DFT results

Calculations on Ru2CuNi [No. 47] with WC yield a calculated bandgap of 0.00 eV.

Calculations on rock-salt barium monoselenide with PBEsol yield an average volume per atom of 35.6 A^3/atom. Experiment gives BaSe (Fm-3m) a volume of 35.94 Å³/atom (diffraction).

Calculations on CdZn3S3Se [No. 160] (+3% biaxial strain parallel to (0001)) with HSE06@PBE yield a calculated direct gap E_g,dir of 2.218 eV.

With rigid-ion Morse (force field), we obtain for zinc chromite [No. 141] (remark: doubtful; without LO-TO splitting) a highest Γ-point phonon frequency of 846 cm-1. Experiment gives ZnCr2O4 (cubic spinel, Fd-3m) a highest zone-centre phonon of 688 cm⁻¹ (single crystal, 300 K, Raman scattering).

With PET-OMAD-S (machine-learned potential), we obtain for zeta′-Au5Sn an average volume per atom of 17.8 A^3/atom. In experiments on it, the volume is 17.88 Å³/atom (diffraction).

Calculations on CaPb2TeO6 [No. 225] with PBEsol yield an average volume per atom of 14.0 A^3/atom.

Calculations on Na2CaZrO4 [No. 2] with r2SCAN (remark: doubtful: it includes the strain energy of another functional's geometry) yield a configurational energy (C2/m ordering taken as zero) of -12.03 meV/atom.

With PBE, we obtain for Al2SnO5 [No. 2] (+0.8% biaxial strain parallel to (001)) an E(ε) − E(0) of 0.841 meV/atom and an average in-plane stress (tensile positive) of 1.695 GPa.

Calculations on YIn2GaN4 [No. 8] with r2SCAN yield an effective mass of electrons of 0.12 m0.

Calculations on ZnSeO4 [Cmcm] with PBE0@PBE yield a calculated bandgap of 4.53 eV.

Calculations on RuCo4Cu [No. 12] with PBE yield a density of states within about 0.2 eV of the Fermi energy of 1.281 states/eV per atom, a spin polarisation in the vicinity of the Fermi level of -34.54 % and a largest on-site spin moment of 1.537 μ_B.

Calculations on Nb3WO8 [Cmmm] with r2SCAN yield a D_calc of 7.017 g cm⁻³, a ⟨d_NN⟩ of 1.995 Å, an a of 6.989 Å, a b-axis length of 7.026 Å and a c of 5.691 Å.